{"formula": "BaZrSe3", "sg": "I4/mcm", "xc": "N12", "compression modulus [GPa]": 62}
{"formula": "Co7 Ti1", "sg": "P-6m2, No. 187", "case": "-1.5% equibiaxial strain in (0001)", "xc": "DFT-PBEsol", "lattice constant a [angstrom]": 4.902, "unit cell dimension c [angstrom]": 4.054, "D_calc [g cm⁻³]": 9.062, "average nearest-neighbor distance ⟨d_NN⟩ [angstrom]": 2.416, "shortest Co–neighbor distance in the first coordination shell [angstrom]": 2.372, "longest center-to-vertex distance in the Co coordination polyhedron [angstrom]": 2.530}
{"formula": "D019 V3Sn", "sg": "P63/mmc", "case": "-1.5% biaxial strain in the (0001) plane", "xc": "DFT (r2SCAN)", "atomic volume [A^3/atom]": 15.1, "observed": "unstrained V3Sn (P63/mmc): volume = 15.99 Å³/atom (diffraction)"}
{"formula": "YSc6InN8", "sg": "C2/m", "case": "+2% biaxial strain in the (001) plane", "xc": "DFT (r2SCAN)", "longest center-to-vertex distance in the In coordination polyhedron [angstrom]": 2.435, "(001) out-of-plane strain [%]": -1.066}
{"formula": "Co1 Pd1 Zn6", "sg": "P4/mmm, No. 123", "xc": "WC", "density of states within about 0.2 eV of the Fermi energy [states/eV per atom]": 0.509}
{"formula": "Al2 Mg1 O6 Si1", "sg": "R-3, No. 148", "xc": "DFT (r2SCAN)", "hole effective mass (harmonic mean over directions) [mₑ]": 1.941, "VRH shear modulus G [GPa]": 147.7, "Young's modulus (Voigt–Reuss–Hill average) [GPa]": 359.8, "elastic constant C11 [GPa]": 452.4, "elastic constant C12 [GPa]": 120.7}
{"formula": "Mo1 N4 Nb3", "sg": "P-6m2, No. 187", "case": "+1% equibiaxial strain in (0001)", "xc": "CHGNet 0.3.0 (machine-learned potential)", "atomic volume [A^3/atom]": 10.7}
{"formula": "Hf1 Se6 V1 Zr1", "sg": "P3m1, No. 156", "xc": "hybrid DFT (HSE06)", "calculated band-gap energy [eV]": 0.00}
{"formula": "C2H8MgN2O4Se2", "sg": "P21/c, No. 14", "case": "at a pressure of 8 GPa", "xc": "r2SCAN50", "calculated band-gap energy [eV]": 7.11}
{"formula": "CeCoNiBi2", "sg": "P4/nmm", "xc": "SevenNet-l3i5 (machine-learned potential)", "remark": "without LO-TO splitting", "highest optical phonon frequency at Γ [1/cm]": 195}
{"formula": "Au1 F6 Rb1", "sg": "R-3m, No. 166", "xc": "DFT-PBEsol", "lowest zone-center optical phonon frequency (negative if imaginary) [1/cm]": -42.64, "average high-frequency dielectric constant": 2.461, "static refractive index n(0) averaged over directions": 1.569, "double refraction (n_e − n_o)": 0.043}
{"formula": "C3 Nb4 Ti1", "sg": "P63/mmc, No. 194", "xc": "DFT-PBEsol", "density of states within about 0.4 eV of the Fermi energy [states/eV per atom]": 0.671}
{"formula": "La5As4Bi", "sg": "I4/mmm", "xc": "SCAN+rVV10", "ΔE_f [eV per atom]": -1.63}
{"formula": "CaRh3Ge2", "sg": "P6/mmm", "case": "-2% uniaxial strain along [0001]", "xc": "hybrid DFT (HSE06)", "atomic volume [A^3/atom]": 16.9}
{"formula": "Hg3 Se2 Sn2 Te3", "sg": "C2/m, No. 12", "xc": "PET-OMAD-S (machine-learned potential)", "lowest zone-center optical phonon frequency (negative if imaginary) [1/cm]": 25.64}
{"formula": "Al1 Re2 V3", "sg": "P4/mmm, No. 123", "xc": "SOGGA", "net spin moment [Bohr magnetons per atom]": 0.20}
{"formula": "NiAgCu6", "sg": "Pmm2", "case": "+2% biaxial strain in the (010) plane", "xc": "hybrid DFT (HSE06)", "calculated band-gap energy [eV]": 0.00}
{"formula": "As1 Ca2 Cu2 Sb1", "sg": "P-6m2, No. 187", "xc": "DFT (r2SCAN)", "density of states within about 0.4 eV of the Fermi energy [states/eV per atom]": 0.214}
{"formula": "Ni1 Pt5", "sg": "P4/mmm, No. 123", "case": "AFM stacking of FM (110) layers", "xc": "DFT (LDA)", "remark": "doubtful", "net spin moment [Bohr magnetons per atom]": 0.00}
{"formula": "W2Ti3Hf2N7", "sg": "R3m", "xc": "PET-OMat-S (machine-learned potential)", "ΔE_f [eV per atom]": -1.24}
{"formula": "S3 Se1 V1 W1", "sg": "P3m1, No. 156", "case": "at a pressure of 8 GPa", "xc": "HSE06+D3(BJ)", "net spin moment [Bohr magnetons per atom]": 0.16}
{"formula": "Fe1 Ir2 Pd1 Ti2 Tl2", "sg": "P-4m2, No. 115", "xc": "DFT-PBEsol", "elastic constant C33 [GPa]": 265.1, "elastic constant C44 [GPa]": 90.32, "ν (Hill average)": 0.339, "polycrystalline P-wave velocity [km s⁻¹]": 4.534, "transverse acoustic velocity v_T in polycrystalline form [km s⁻¹]": 2.239, "Debye temperature from elastic wave velocities [K]": 300.2}
{"formula": "Ga2 S1 Te1", "sg": "P-3m1, No. 164", "xc": "BEEF-vdW", "atomic volume [A^3/atom]": 28.6}
{"formula": "Ge1 Pt1 Si1 Ta2", "sg": "I4/m, No. 87", "xc": "PET-OMat-S (machine-learned potential)", "VRH shear modulus G [GPa]": 66.68, "Young's modulus (Voigt–Reuss–Hill average) [GPa]": 179.1, "elastic constant C11 [GPa]": 288.9, "elastic constant C12 [GPa]": 155.3, "elastic constant C13 [GPa]": 146.6, "elastic constant C33 [GPa]": 246.6}
{"formula": "Al2 Cu3 Pt2", "sg": "R3m, No. 160", "xc": "PET-OMAD-S (machine-learned potential)", "lowest zone-center optical phonon frequency (negative if imaginary) [1/cm]": 41.35}
{"formula": "Cd1 O2 S12 Si4 Sr4 Zn1", "sg": "P-4, No. 81", "xc": "hybrid DFT (HSE06)", "conduction-band effective mass [mₑ]": 0.37}
{"formula": "Ge1 Mg2 P4 Si1", "sg": "I-4, No. 82", "xc": "hybrid DFT (HSE06)", "calculated minimum direct band gap [eV]": 2.119}
{"formula": "Cd2 Cs2 K1 Mg2 Rb1 Sb4", "sg": "Fmm2, No. 42", "case": "uniaxial [100] strain of +2.4%", "xc": "M11", "calculated band-gap energy [eV]": 4.79}
{"formula": "Au3 Ca1 Ni2", "sg": "P6/mmm, No. 191", "xc": "SevenNet-0 (machine-learned potential)", "VRH shear modulus G [GPa]": 42.66, "Young's modulus (Voigt–Reuss–Hill average) [GPa]": 115.5, "elastic constant C11 [GPa]": 181.9, "elastic constant C12 [GPa]": 96.10, "elastic constant C13 [GPa]": 99.50, "elastic constant C33 [GPa]": 242.2}
{"formula": "Ta4 V5", "sg": "I4/mmm, No. 139", "xc": "DFT (LDA)", "calculated band-gap energy [eV]": 0.00}
{"formula": "Sc4ZrHg", "sg": "P4/mmm", "xc": "r2SCAN+SOC", "atomic volume [A^3/atom]": 23.5}
{"formula": "Br1 Cr1 I2", "sg": "Ama2, No. 40", "xc": "DFT (r2SCAN)", "remark": "not the ground state", "net spin moment [Bohr magnetons per atom]": 0.75}